Computed values

1. orthorhombic Cu2SrO3 in Pmmm: r2SCAN calculated energy gap 0.00 eV
2. orthorhombic GaTeF in Pnnm: r²SCAN+rVV10 formation enthalpy -1.42 eV per atom
3. orthorhombic LiRbO in Pnma: r²SCAN, averaged at 300 K mean hole effective mass mh* 13.41 m0
4. tetragonal Hf2ScSb in I-4: r2SCAN density 9.59 g/cm³, energy above the convex hull of competing phases 74 meV atom⁻¹, cohesion energy 5.35 eV per atom, density of states at the Fermi energy 0.79 per eV per atom
5. rhombohedral InTl3BrCl3 in R3m: r²SCAN+rVV10 calculated direct gap Eg^dir 1.96 eV
6. WS2 in P31m: HSE06, on the structure from r²SCAN+rVV10, of the electrons alone, at long wavelengths HSE06 refractive index 3.990, optical birefringence from the HSE06 hybrid functional 2.075 [experimental value: WS2 (P63/mmc): refractive index = 3.75 (at 1550 nm, in the basal plane, spectroscopic ellipsometry), size of the birefringence = 1.31 (roughly, optically negative, for light of 1,550 nm, by spectroscopic ellipsometry, on exfoliated multilayer flakes)]
7. Zr4CN3 in P4/mmm: r2SCAN density 7.06 g/cm³, energy above the convex hull of competing phases 14 meV atom⁻¹, cohesion energy 7.32 eV per atom, density of states at the Fermi energy 0.30 per eV per atom
8. hexagonal Li3As in P63/mmc: r2SCAN calculated energy gap 1.05 eV
9. tetragonal AcLi2RbF6 in P4/mmm: r2SCAN high-frequency dielectric constant ε∞ 2.40, lowest optical phonon frequency at Γ 67 1/cm, maximum phonon frequency ω_max at Γ (with NAC) 533 1/cm, mean polar phonon frequency 120 1/cm
10. trigonal Bi2Si2Se3Br2 in P-3m1, temperature: 300: Boltzmann equation in PET-MAD (on a structure that the potential relaxed and DFT didn't) direction-averaged lattice thermal conductivity at 300 K from the phonon BTE with a machine-learning interatomic potential 3.40 W/(m·K), κph at 300 K along the most thermally conductive direction, from the BTE using a machine learning potential (MLP) 5.00 W/(m·K), isotopically pure mean κL at 300 K (MLIP, BTE) 3.50 W/(m·K), phonon ⟨Γ/ω⟩ at 300 K (MLIP, BTE) 3.7 %, phonon mean free path at 50% cumulative lattice thermal conductivity at 300 K (BTE, machine-learning potential) 17.1 nm
11. orthorhombic InBaCsI4 in P212121: r2SCAN net magnetic moment μ 0.00 Bohr magnetons per atom
12. orthorhombic ZrHfB2 in Amm2: r2SCAN net magnetic moment μ 0.00 Bohr magnetons per atom
13. orthorhombic Zn2Sr in Imma: PBEsol formation enthalpy -0.21 eV per atom
14. orthorhombic Bi8La7Ba in Pmmm: r²SCAN+rVV10 average volume per atom 37.3 Å³/atom
15. H5O2F in P21212: r2SCAN density 1.55 g/cm³, energy above the convex hull of competing phases 49 meV atom⁻¹, cohesion energy 3.46 eV per atom
16. TlPbTe2Cl2 in P4mm: optB86b-vdW density 6.78 g/cm³, density of states at the Fermi energy 0.18 per eV per atom
17. KNb3Sb5 in P6/mmm: r2SCAN density 5.80 g/cm³, energy above the convex hull of competing phases 64 meV atom⁻¹, cohesion energy 3.98 eV per atom, density of states at the Fermi energy 0.48 per eV per atom
18. monoclinic TeSe2 in C2: r2SCAN net magnetic moment μ 0.00 Bohr magnetons per atom
19. KScSn in F-43m, temperature: 300, grain: 50: Boltzmann equation in PET-MAD, on a structure that the potential relaxed and DFT didn't ratio of coherences' conductivity κC to total lattice thermal conductivity at 300 K (Boltzmann equation, machine-learned force field) 10 %, relative weight of the four-phonon channel in the scattering of phonons that carry heat, from MLIP-based Boltzmann transport at 300 K 26 %, phonon mean free path at 50% cumulative lattice thermal conductivity at 300 K (BTE, machine-learning potential) 17.0 nm, κl,avg (grain size 50 nm, 300 K, MLIP-BTE) 0.74 W/(m·K)
20. cubic PdTe2 in Pa-3: PBEsol density 8.46 g/cm³, density of states at the Fermi energy 0.36 per eV per atom [experimental value: PdTe2 (CdI2 type, P-3m1): density = 8.29 g/cm³ (polycrystal)]
21. rhombohedral Au3NaTe2 in R-3m: r2SCAN high-frequency dielectric constant ε∞ 6.43, lowest optical phonon frequency at Γ 23 1/cm, maximum phonon frequency ω_max at Γ (with NAC) 211 1/cm
22. YZr3S6 in C2/m: r2SCAN average volume per atom 21.5 Å³/atom
23. Ta2Be in I4/mcm: r2SCAN calculated energy gap 0.00 eV
24. orthorhombic Hf3La2O9 in Pmma: r2SCAN formation enthalpy -3.78 eV per atom